Calculated properties

crystal	space group	case	expt.	theory	remark	result
SrV2MoO8	C2/m	-2.25% biaxial strain in the (010) plane, other dimensions held	-	DFT-PBEsol	-	largest single-site spin moment (m_max) 0.446 μ_B
WCo2Rh	I4/mmm	at 5 GPa	-	DFT (LDA)	-	density of states N(E) averaged over approximately EF ± 0.4 eV 1.577 states/eV per atom; largest single-site spin moment (m_max) 0.147 μ_B
trizirconium tetranitride	R-3m	-	-	WC	doubtful: it includes the strain energy of another functional's geometry	relative energy E_rel (reference: I-43d structure) 32.45 meV per atom
Ga2AlSbSe3	Cm	-	-	SCAN+rVV10	doubtful: it includes the strain energy of another functional's geometry	enthalpy of formation -0.53 eV per atom
rubidium lead trichloride	R-3	+0.8% biaxial strain in the (11-20) plane	-	DFT-r2SCAN	-	strain energy Es 0.104 meV per atom; mean in-plane stress (negative in compression) 0.101 GPa
C26H12Br4FeO2S12	C2/c	-2% biaxial strain in the (001) plane	-	DFT-r2SCAN	-	density of states N(E) averaged over approximately EF ± 0.4 eV 0.101 states/eV per atom; spin polarization around the Fermi energy -31.16 %; largest single-site spin moment (m_max) 3.837 μ_B
Hf5Ge3	P63/mcm	-	-	DFT-PBEsol	-	cell volume per atom 18.5 Å³ per atom
CsZrI3	P6_3/mmc	-	-	DFT-PBEsol	-	ρ_calc 5.295 g/cc; average nearest-neighbor distance 3.136 Å; lattice constant a 8.449 Å; length of lattice vector c 6.137 Å; ⟨d⟩ from the Zr site to its 8 NNs 2.981 Å
MgMn2SiO6	R3	-	-	DFT-PBEsol	not the ground state	net spin moment 0.80 μB/atom
thiourea (thiocarbamide)	Pnma	at 6 GPa	CH4N2S (Pnma) at ambient pressure: volume = 11.27 Å³/atom (diffraction)	PET-OMat-S+D3(BJ) (machine-learned potential)	-	cell volume per atom 8.2 Å³ per atom
CaMg2CdTe3Se	Fmm2	-	-	DFT-PBEsol	-	energy difference ΔE with respect to the Immm ordered configuration 17.05 meV per atom
AlAsSiS	P3m1	-	-	PET-OMAD-S+D3(BJ) (machine-learned potential)	doubtful: it relaxed to a cell whose proportions differ from the given one's by over 8%; without LO-TO splitting	highest Γ-point phonon frequency 499 cm^-1